Task: estimate the rev-vdW-DF2 result for orthorhombic SnGeS2 (Pmn2_1).
Answer: direction-averaged hole mass m_h (harmonic mean) 0.317 m_0

Q: What does DFT-PBEsol give for rhombohedral InAlPSb (R3m)?
A: The E_f is -0.19 eV/atom.

Task: estimate the hybrid DFT (HSE06) result for monoclinic CdZn3O4 (Pm) ((001) plane strained biaxially by -1.5%) (remark: doubtful: it includes the strain energy of another functional's geometry).
Answer: strain energy E_s -2.171 meV atom⁻¹

Task: estimate the DFT-PBEsol result for a 2D sheet of VPt2Te6.
Answer: work function φ 4.79 eV

Q: What does DFT-PBEsol give for CdTiPAs (R3m) (+2% biaxial strain in the (0001) plane)?
A: The (0001) out-of-plane strain is -3.111 %.

Task: estimate the DFT-PBE result for Zr4CN3 (Cmmm) (-2% uniaxial strain along [001]).
Answer: density of states N(E) averaged over approximately E_F ± 0.2 eV 0.280 states/eV per atom, strain energy E_s 5.974 meV atom⁻¹ and uniaxial stress (tension positive) -7.715 GPa

Task: estimate the DFT-PBE result for hexagonal TaMoS4 (P-6m2) ((0001) plane strained biaxially by +2.4%).
Answer: density of states N(E) averaged over approximately E_F ± 0.2 eV 0.405 states/eV per atom

Task: estimate the DFT-PBE result for trigonal ZnSiSb2 (P3m1) (remark: without LO-TO splitting).
Answer: top zone-centre optical mode 340 cm⁻¹

Q: What does DFT-PBE give for LuYNi4Si4 (C2/m)?
A: The density of states N(E) averaged over approximately E_F ± 0.2 eV is 0.601 states/eV per atom.

Q: What does CHGNet 0.3.0 (machine-learned potential) give for Sn3Si4Ge7 (R3m) (+1.5% biaxial strain in the (0001) plane, other dimensions held) (remark: doubtful: it relaxed to a cell whose proportions differ from the given one's by over 8%)?
A: The strain energy E_s is 3.506 meV atom⁻¹ and the average of the two in-plane principal stresses (tension taken as positive) is 1.442 GPa.

Q: What does DFT (r2SCAN) give for monoclinic HgZnS2 (Cm) ((001) plane strained biaxially by -0.8%)?
A: The longest Hg–neighbour distance in the first coordination sphere is 2.572 Å and the (001) out-of-plane strain is 0.919 %.

Q: What does DFT-PBE give for orthorhombic TaHf2NbGe4 (Pmmm) ((001) plane strained biaxially by +2.4%)?
A: The density of states N(E) averaged over approximately E_F ± 0.2 eV is 0.495 states/eV per atom.

Q: What does DFT-PBE give for monoclinic SnGeSb4Te8 (Cm) (under uniaxial strain of +1% in the [001] direction)?
A: The volume per atom is 34.8 Å3/atom.

Q: What does DFT-PBE give for monoclinic Pb4Zn2SeTe5 (Pm) (under uniaxial strain of +0.5% in the [100] direction)?
A: The calculated lowest direct band-gap energy E_dir is 0.941 eV.

Q: What does DFT (LDA) give for trigonal AlB3N3As (P3m1)?
A: The volume per atom is 8.6 Å3/atom.

Task: estimate the PET-OMAD-S (machine-learned potential) result for tetragonal Hg3ZnS2Se2 (I4/mmm).
Answer: lowest Γ-point phonon frequency excluding acoustic modes (imaginary reported as negative) 34.65 cm⁻¹

Task: estimate the PW91 result for cubic ZrHg3 (Pm-3m) (fixed ZrIr3 cell).
Answer: density of states N(E) averaged over approximately E_F ± 0.2 eV 0.677 states/eV per atom and mean Fermi speed 4.026 10⁵ m/s

Q: What does DFT (r2SCAN) give for a 2D sheet of ZrBr2 (remark: doubtful)?
A: The m_e* is 0.70 m_0.

Q: What does DFT-PBEsol give for orthorhombic Hf2ZrSiO8 (Amm2)?
A: The direction-averaged hole mass m_h (harmonic mean) is 2.598 m_0.

In the lab, ZnSe (zincblende, F-43m) shows a bulk modulus of 62 GPa (ultrasonic).
Task: estimate the Stillinger-Weber (force field) result for hexagonal ZnSe (initial structure: wurtzite).
Answer: bulk modulus 63 GPa

Task: estimate the PBE+U result for tetragonal EuCu8Si4 (I4/m).
Answer: calculated band gap on the k-point mesh, which may exceed the true gap (0 if below 0.1 eV) 0.00 eV

In the lab, unstrained ZrO2 (P21/c) shows a band gap of 5.5 eV.
Task: estimate the DFT-PBEsol result for monoclinic ZrO2 (P2_1/c) ((001) plane strained biaxially by -1.5%).
Answer: calculated energy gap 3.66 eV

Q: What does revTPSS give for LaYLu2O6 (Pm) (-1% uniaxial strain along [100]) (remark: doubtful)?
A: The m_e* is 0.53 m_0.

When unstrained YNi (Pnma) is measured, the volume is 20.34 Å³/atom (diffraction).
Q: What does MACE-MPA-0 (machine-learned potential) give for FeB-type YNi ((001) plane strained biaxially by -1.6%)?
A: The volume per atom is 20.0 Å3/atom.

Q: What does SevenNet-0 (machine-learned potential) give for SnSiO3 (R32)?
A: The lowest Γ-point phonon frequency excluding acoustic modes (imaginary reported as negative) is -98.46 cm⁻¹.

Task: estimate the rSCAN result for Ga2AsSb (R3m) (on the lattice of In2AsSb) (remark: doubtful).
Answer: density of states N(E) averaged over approximately E_F ± 0.2 eV 0.054 states/eV per atom

Q: What does DFT-PBE give for B2 LiHg (+1.5% [110] uniaxial strain, lateral dimensions fixed)?
A: The density of states N(E) averaged over approximately E_F ± 0.2 eV is 0.300 states/eV per atom, the mean Fermi speed is 11.93 10⁵ m/s, the strain energy E_s is 1.106 meV atom⁻¹ and the uniaxial stress (tension positive) is 1.373 GPa.

Task: estimate the DFT-PBEsol result for monoclinic Ni3Cu4 (C2/m) (remark: doubtful).
Answer: density of states N(E) averaged over approximately E_F ± 0.2 eV 0.836 states/eV per atom and spin polarisation of the electronic states near the Fermi level -15.61 %

Experimentally, unstrained CdSe (P63mc) has a volume of 28.05 Å³/atom (diffraction).
Task: estimate the PBEsol+D3(BJ) result for wurtzite CdSe (P63mc) (+1% uniaxial strain along [0001]).
Answer: volume per atom 27.1 Å3/atom

Q: What does DFT-PBE give for Mg4SiGe3 (Amm2)?
A: The mass density is 3.663 g/cm^3, the average nearest-neighbor distance is 2.779 Å, the unit-cell edge length a is 4.333 Å, the b is 7.912 Å, the lattice parameter c is 9.075 Å and the average Mg-site bond length (4 nearest neighbors) is 2.877 Å.

Task: estimate the r2SCAN+rVV10 result for hexagonal Pt2Ge (P6_3/mmc).
Answer: density of states N(E) averaged over approximately E_F ± 0.2 eV 0.478 states/eV per atom

Q: What does DFT (LDA) give for cubic LaAlO3 (Pm-3m) ((001) plane strained biaxially by +0.8%)?
A: The m_e* is 0.50 m_0.